Calculated properties

With evGW0@r2SCAN, we obtain for Sr2InTaO6 in Fm-3m a theoretical band gap of 6.23 eV. As measured, Sr2InTaO6 (P21/c) has a band gap of 3.84 eV (powder, diffuse reflectance).
Calculations on Li2MgGeTe4 in I-4 (-1% biaxial strain in the (001) plane) with r2SCANh yield a theoretical band gap of 1.98 eV.
Calculations on HgSb2Se2Cl2 in C2/m (+2.4% biaxial strain in the (001) plane) with DFT (PBEsol) (remark: doubtful) yield a mean electronic relative permittivity of 11.11 and a long-wavelength refractive index (mean over directions) of 3.333.
With LDA (VWN), we obtain for PtPd2Si2 in P4/mbm a density of states within about 0.2 eV of the Fermi level of 0.194 states/eV per atom.
With r2SCAN meta-GGA, we obtain for ZrAgInSn in Pmmm a lattice constant a of 4.176 Å, a lattice constant b of 4.393 Å, a lattice constant c of 4.573 Å, a density of 8.562 g/cm³ and a mean distance to the nearest neighbour of 3.031 Å.
Calculations on ScInW2O8 in P-3m1 (at 4 GPa) with DFT (PBEsol) yield a volume of 16.3 Å³/atom.
Calculations on NaScCdF6 in P3 with r2SCAN meta-GGA yield a theoretical band gap of 6.12 eV.
Calculations on HgZn3SeTeS2 in Pmm2 with LAK (remark: doubtful: it includes the strain energy of another functional's geometry) yield an energy of mixing from HgZn3SeTe3 and HgZn3SeS3 in the Pmm2 structure of 22.32 meV/atom.